Calculated properties

- Bi2Ba3O (Pbam): r2SCAN+rVV10 enthalpy of formation -1.69 eV atom⁻¹
- bismuth scandate (R3c): HSE06 hybrid DFT calculated energy band gap 4.26 eV
- Cu2MgSiSe3S (Cm): r2SCAN+rVV10 density 4.48 g/cm3, energy relative to competing phases 26 meV per atom, cohesive energy of the solid 3.94 eV atom⁻¹
- Ga4Ti2Y (I4/mmm): r2SCAN meta-GGA shear modulus G 62 GPa, modulus of elasticity 155 GPa
- KSn(SO4)F (P-1): r2SCAN+rVV10 mean atomic volume 15.8 A^3/atom; vs lab value: volume = 16.49 Å³/atom (diffraction)
- K3SiTe3 (C2/m): r2SCAN meta-GGA calculated energy band gap 2.18 eV
- cubic BiAuCa(2 1 0) surface: r2SCAN+rVV10 surface energy γ 0.89 J m⁻²
- Ga10Si2O19 (Cmc21): HSE06 hybrid DFT calculated smallest direct band-gap energy E_g,dir 4.16 eV, calculated band-gap energy (incl. SOC) 4.11 eV, density 4.76 g/cm3, energy relative to competing phases 74 meV per atom
- Cu2EuLiAs2 (P-3m1): r2SCAN meta-GGA shear modulus G 44 GPa, modulus of elasticity 111 GPa
- neodymium tritelluride (Cmcm): r2SCAN+rVV10 enthalpy of formation -1.17 eV atom⁻¹
- Ga24PbSi7C8N24 (Cm): r2SCANh enthalpy of formation -0.53 eV atom⁻¹
- YTa63N64 (Fm-3m): DFT (PBEsol) net spin moment 0.00 μB/atom